Calculated properties

formula	case	experimental value	theory	cell volume per atom [A^3/atom]
tetragonal platinum(II) sulfide	6 GPa	PtS (P42/mmc) at ambient pressure: volume = 18.36 Å³/atom (diffraction)	r²SCAN	17.9